First-principles data

According to DFT-PBEsol, cubic Rb2GeF6 has a theoretical minimum direct band gap of 6.207 eV.
At the GLLB-SC level, rock-salt BaS in Fm-3m, no. 225 ((111)-plane biaxial strain: +1.5%, cell clamped out of plane) shows a theoretical minimum direct band gap of 4.566 eV. Measurements on unstrained BaS (NaCl type, Fm-3m) find a smallest direct gap of 3.94 eV (single crystal, 2 K, direct gap at X point).
According to GFN1-xTB (tight binding), 2H-MoSSe in P63mc (-1% biaxial strain in the (0001) plane) (remark: doubtful: it relaxed to a cell whose proportions differ from the given one's by over 8%) has a theoretical minimum direct band gap of 1.380 eV.
At the DFT-PBEsol level, zinc-blende GaAs ((001) in-plane biaxial strain of -1.2%) shows a theoretical minimum direct band gap of 0.465 eV. Measurements on unstrained GaAs (sphalerite, F-43m) find a band gap of 1.43 eV (at Γ).
At the DFT-PBEsol level, orthorhombic ordered In0.5Al0.5N in Pmc21, no. 26 shows a theoretical minimum direct band gap of 1.336 eV. In the lab, In0.5Al0.5N (alloy, wurtzite, P63mc) shows an optical gap of 2.56 eV (film, sputtered on sapphire, degenerate n-type 10^20-10^21 cm-3, Burstein-Moss shifted).
At the PBEsol0 level, cubic HgTe in F-43m, no. 216 (under 4 GPa) shows a theoretical minimum direct band gap of 0.360 eV. In the lab, HgTe (F-43m) at ambient pressure shows a band gap of 0 eV (a semimetal, at an unstated temperature).
According to DFT-PBEsol, gamma-LiBO2 ((001) in-plane biaxial strain of -0.75%) has a theoretical minimum direct band gap of 7.283 eV. In experiments on unstrained LiBO2 (P21/c), the optical gap is 7.56 eV (vacuum-UV transmission cutoff).
According to mBJ, geikielite (TiMgO3) (under 7.5 GPa) has a theoretical minimum direct band gap of 4.706 eV. In experiments on TiMgO3 (geikielite, R-3) at ambient pressure, the band gap is 3.7 eV.
At the mBJ level, wurtzite BP in P63mc (at 8 GPa) shows a theoretical minimum direct band gap of 3.597 eV. Measurements on BP (F-43m) find a smallest direct gap of 4.25 eV (film, photo- and electroreflectance).
According to GW (G₀W₀@PBE), α-quartz SiO2 in P3121, no. 152 has a theoretical minimum direct band gap of 9.074 eV. Experiment gives SiO2 (P42/mnm) an optical gap of 8.75 eV (single crystal, 290 K, optical absorption threshold).
According to LDA (VWN), orthorhombic CdCl2 in Pnnm, no. 58 has a theoretical minimum direct band gap of 2.528 eV. When CdCl2 (R-3m) is measured, the band gap is 6.4 eV (single crystal, near-normal-incidence reflectance).
According to GW (G₀W₀@PBE), cubic GaP has a theoretical minimum direct band gap of 2.798 eV. In experiments on GaP (F-43m), the smallest direct gap is 2.88 eV (0 K, optical absorption).
At the DFT-r2SCAN level, AlB2N2P in P3m1 shows a theoretical minimum direct band gap of 1.710 eV.
According to GW (G₀W₀@PBE), rhombohedral AlBNAs in R3m, no. 160 (uniaxial strain ε = -3% along [0001]) has a theoretical minimum direct band gap of 1.878 eV.
According to HSE06@PBE, tetragonal ordered Cd0.5Zn0.5S in P-4m2, no. 115 ((001) in-plane biaxial strain of -2.4%) has a theoretical minimum direct band gap of 2.506 eV.
According to DFT-HSE06, marcasite-type FeSe2 in Pnnm, no. 58 (under 6 GPa) has a theoretical minimum direct band gap of 2.109 eV.